At the r²SCAN level, a (010)-oriented surface of ordered TiNiGe₀.₅Si₀.₅ (Pmc2₁) (7.0 Å thick) shows a nearest-neighbor distance averaged over all atoms of 2.391 Å, a film thickness t from the outermost nuclear positions of 5.654 Å and a shortest nearest-neighbor distance of 2.257 Å.

At the HSE06 level, a (100)-oriented surface of BeAg₂SnTe₄ (I-42m) (9.1 Å thick) shows an IP of 5.22 eV.

According to LDA, Sr5N2SeS (Cm) has an electron effective mass m* of 0.25 m_e.

According to N12, the (100) surface of CaPdAlSi2 (I-4m2) (4.1 Å film) has a specific surface energy of 1.35 J/m^2.

At the HSE06 level, a (11-20)-oriented surface of BaSbAs (P3m1) (9.6 Å thick) shows an E_vac − EF of 3.51 eV.

According to r²SCAN, a neutral Va_Te center in ordered MgS₀.₅Te₀.₅ (R3m) (64-atom supercell, elemental reference states) has an E_form of 3.18 eV.

According to optB88-vdW, a (111)-oriented surface of Y₆In₂C (Fm-3m) (16.8 Å thick) has a D(E) averaged from about 0.2 eV below to about 0.2 eV above EF of 0.746 states/eV per atom.

At the r²SCAN level, Sc₂SiGeO₇ (Imma) shows an average distance from Ge to its 6 nearest neighbors of 1.874 Å.

According to TASK, the (110) surface of LaAuSn (F-43m) (4.9 Å film) has an electron affinity (EA) of 2.34 eV.

According to SevenNet-0 (machine-learned potential), Sc₄InSnC₂ (P-6m2) has a volume per atom of 18.7 Å3/atom.

According to PBEsol, a neutral H interstitial in Cu2GeTe3 (Cc) (36-atom cell, from the pure elements) has an E_form of 1.01 eV.

At the HSE06 level, a neutral Va_Y center in YCu₃O₄ (Pm-3n) (32-atom supercell, elemental reference states) (remark: doubtful: it includes the strain energy of another functional's geometry) shows an E_form of 8.60 eV.

At the r²SCAN level, a (100)-oriented surface of CaCoMnGe₂ (I-4m2) (7.9 Å thick) (remark: doubtful: it includes the strain energy of another functional's geometry) shows a specific surface energy of 1.43 J/m^2.

At the r²SCAN level, a Sn_Bi center in Ga₂SbBi (P-4m2) (1 of 8 replaced) shows a calculated electronic gap between occupied and empty levels of 0.000 eV.

According to vdW-DF3-opt2, a (110)-oriented surface of Zr₄NO (I4₁md) (10.7 Å thick) has a calculated energy gap of 0.00 eV.

At the SOGGA11 level, Sr₄NbSb₃O₁₄ (Cm) (remark: doubtful: it includes the strain energy of another functional's geometry) shows a ΔEf of -1.88 eV/atom.

According to EAM (force field), the (110) surface of W5Ag2 (C2/m) (8.7 Å film) has a specific surface energy of 2.33 J/m^2.

At the r2SCAN50 level, substitutional vanadium on the Ge site in GeO₂ (germanium dioxide) (I4/m) (doped with 12.5% vanadium) (remark: doubtful) shows a calculated max. energy gap near EF of 7.210 eV. As measured, undoped GeO2 (rutile, P42/mnm) has a band gap of 4.68 eV.

At the PBEsol level, ordered Ga₀.₅Al₀.₅As₀.₅Sb₀.₅ (Pmc2₁) (remark: doubtful: the gap is so narrow that the bands may be crossed or inverted) shows a calculated energy gap of 0.14 eV.

According to PBEsol, a neutral Va_Al center (site 1 of 3) in ordered Ga₀.₆₂₅Al₀.₃₇₅P₀.₂₅As₀.₇₅ (Pm) (32-atom supercell, elemental reference states) (remark: doubtful) has an E_form of 3.70 eV.

According to PBEsol, a (010)-oriented surface of Pb₄SnSe₂Te₃ (Cm) (8.9 Å thick) has an electron affinity (EA) of 3.90 eV.

At the r²SCAN level, ordered BaMg₀.₅Cd₀.₅ (P4/mmm) shows a D(E) averaged from about 0.4 eV below to about 0.4 eV above EF of 0.878 states/eV per atom, an isotropic shear modulus μ (Hill approximation) of 12.03 GPa, a Hill Young's modulus EH of 29.72 GPa, a highest phonon frequency at q = 0 for the cell used in the calculation of 160.8 cm⁻¹, a formation energy referenced to the Pmma phases of BaMg and BaCd of 7.964 meV atom⁻¹ and a Hill-averaged Poisson ratio of 0.235.

At the r²SCAN level, Mg₄Hf₄Cu₃AgZn₄ (P-43m) shows a mass density of 8.546 g/cm^3, a nearest-neighbor distance averaged over all atoms of 2.757 Å, a unit-cell parameter a of 6.435 Å, an average distance from Cu to its 8 nearest neighbors of 2.772 Å and an average distance from Ag to its 8 nearest neighbors of 2.831 Å.

According to PBEsol, a N_O center (4-fold site) in orthorhombic perovskite sodium uranate(V) (1 of 24 replaced) has a calculated max. energy gap near EF of 1.575 eV and a calculated electronic gap between occupied and empty levels of 0.000 eV.

According to PBEsol, Mg₃Zn₅S₃O₂SeTe₂ (Pmm2) has a ΔEf of -0.98 eV/atom.

At the HSE06 level, a (010)-oriented surface of Mg₂AgInSe₄ (Cm) (4.3 Å thick) shows a calculated energy gap of 2.83 eV.

According to PBEsol, an Y_W center in wolframite-type magnesium tungstate (P2/c) (1 of 8 replaced) has a calculated max. energy gap near EF of 2.758 eV and a calculated electronic gap between occupied and empty levels of 0.116 eV. When undoped MgWO4 (wolframite, monoclinic, P2/c) is measured, the band gap is 4.06 eV.

At the r²SCAN level, a Si_Sb center (4-fold site) in Sr₂Ag₄BiSb₃ (C222) (1 of 9 replaced) shows a unit-cell parameter a of 6.566 Å, a cell parameter along the b axis of 6.621 Å, a c of 12.07 Å, a mean dopant-site bond length (CN = 4) of 2.600 Å and a relative variation of the volume per atom of -1.869 %.

At the TASK level, a Sn_Cr center in KCrO₂ (potassium chromite) (C2/m) (1 of 8 replaced) (remark: doubtful: the run may have ended in a false, metastable or unconverged electronic or spin state) shows a net spin magnetisation per cell of 2.098 Bohr magnetons.

At the SOGGA11 level, a neutral Va_Pt center in PtNi₄ (I4/m) (30-atom host supercell, Ni-rich regime) (remark: doubtful: it includes the strain energy of another functional's geometry) shows an E_form of 0.92 eV.

At the optB86b-vdW level, a neutral Mgᵢ center in Ca₂MgPt₇P₃ (I-4m2) (calculated in a cell of 26 atoms) shows a D(E) averaged from about 0.4 eV below to about 0.4 eV above EF of 0.319 states/eV per atom.

According to LDA+SOC, a (110)-oriented surface of Ru₂CoCuAl₄ (P4mm) (4.2 Å thick) has a calculated energy gap of 0.00 eV.